Computed values

CuPt-type In0.5Al0.5P
functional: hybrid DFT (HSE06)
theoretical least direct gap: 2.40 eV
expt.: In0.5Al0.5P (alloy, F-43m): smallest direct gap = 2.69 eV (film, 5 K)